Crystal	Symmetry	System	expt.	Theory	Remark	Result
TiSi2	Fm-3m, No. 225	-	-	AM05	-	magnetization M 0.0 Bohr magnetons per atom
CdSnS2	R3m	+1.5% uniaxial strain along [1-100]	-	PBE+D3(BJ)	-	length of lattice vector a 4.103 angstrom; c 22.44 angstrom; crystallographic density D_x 4.545 g/cc; average nearest-neighbour interatomic distance 2.546 angstrom; minimum first-shell distance around Cd 2.453 angstrom; d_max from Cd to its first coordination shell 2.454 angstrom
Ga2TeSe	R3m, No. 160	-	GaTe0.5Se0.5 (alloy, monoclinic, C2/m): band gap 1.8 eV (nanostructure, photoluminescence)	HSE06@PBE	-	calculated E_g 0.7 eV
BaIn2Al2	Imm2	+2.4% biaxial strain in the (001) plane	-	PET-OMat-S (machine-learned potential)	-	strain energy 5.412 meV per atom; average in-plane stress (σ_xx + σ_yy)/2 (tensile > 0) 1.126 GPa
SnBiGaSe4	-	sheet, on the lattice of SnBiSbSe4	-	GGA-PBE	doubtful	ionization energy 5.5 eV
BaMnPBi	I4/mmm, No. 139	under uniaxial strain of -1.5% in the [001] direction	-	MACE-MPA-0 (machine-learned potential)	not the ground state	strain energy 1.289 meV per atom; uniaxial stress (tension positive) -1.026 GPa
SiO2	C2, No. 5	biaxial ε_∥ = -1%, (001) plane	-	Tersoff (force field)	-	strain energy 1.277 meV per atom; average in-plane stress (σ_xx + σ_yy)/2 (tensile > 0) -1.081 GPa
Nb3WO8	C2/m, No. 12	biaxial ε_∥ = -2.25%, (001) plane	-	DFT-LDA	-	N(E) within ~0.4 eV of E_F 0.424 states/eV per atom
Y2SSe2	P-6m2, No. 187	biaxial ε_∥ = +1%, (0001) plane	-	GGA-PBEsol	-	V/N 29 Å³/atom
TaTe4	P4/mcc	-	-	r2SCAN meta-GGA	-	compression modulus 38 GPa
SiGe	R-3m, No. 166	under uniaxial strain of +3% in the [11-20] direction	Si0.5Ge0.5 (diamond-type random alloy, Fd-3m): highest zone-centre phonon 490 cm⁻¹ (film, 300 K, Raman scattering)	Tersoff (force field)	without LO-TO splitting	highest-frequency Γ mode without LO–TO splitting 498 cm^-1
trigonal Se	P3221	+1.6% biaxial strain in the (0001) plane	unstrained Se (P3121): electronic permittivity 8 (in the basal plane, 298 K, crystalline), refractive index 2.79 (single crystal, at 1060 nm, in the basal plane, 293 K)	PBE+D3(BJ)	doubtful	mean electronic dielectric constant ε_∞ 18.76; long-wavelength index of refraction (isotropic average) 4.332
PtNiSi2	Pmn21, No. 31	biaxial ε_∥ = +0.8%, (100) plane	-	MACE-MPA-0 (machine-learned potential)	-	strain energy 0.969 meV per atom; average in-plane stress (σ_xx + σ_yy)/2 (tensile > 0) 1.400 GPa
MoTiC2	P-6m2, No. 187	-	-	GGA-PBE	-	N(E) within ~0.2 eV of E_F 0.410 states/eV per atom; average Fermi velocity 5.602 10⁵ m/s
WSe3	Pm-3m, No. 221	-	-	TPSS	-	N(E) within ~0.2 eV of E_F 0.720 states/eV per atom; average Fermi velocity 5.737 10⁵ m/s
Sn3S2Te	I4/mmm, No. 139	-	-	DFT-LDA	-	V/N 26 Å³/atom
YScTa2O8	C2	-	-	MACE-MPA-0 (machine-learned potential)	-	lowest optical phonon frequency at Γ (imaginary shown as negative) 97.25 cm^-1
TiAsCl	P3m1, No. 156	-	-	GW (G0W0 from PBEsol)	-	calculated E_g 0.7 eV
W2CrO9	P4/mmm, No. 123	lattice fixed to that of W2MoO9	-	GGA-PBE	-	magnetization M 0.0 Bohr magnetons per atom
ZnSiN2	P3m1, No. 156	(0001)-plane biaxial strain: +2.25%, cell clamped out of plane	-	GGA-PBE	-	strain energy 13.11 meV per atom; average in-plane stress (σ_xx + σ_yy)/2 (tensile > 0) 8.419 GPa
NaAgLi2H8N4	C2	+3.6% uniaxial strain along [001]	-	vdW-DF2	-	calculated minimum direct band gap 2.836 eV
Y2PN	P4/mmm, No. 123	-	-	HSE06 hybrid DFT	-	calculated E_g 0.0 eV
VMoN2	P63/mmc	on the lattice of MnMoN2	-	DFT-LDA	-	N(E) within ~0.2 eV of E_F 0.428 states/eV per atom
kyawthuite (BiSbO4)	-	under +2.4% shear between [010] and [001]	-	HSE06@PBE	-	calculated minimum direct band gap 4.443 eV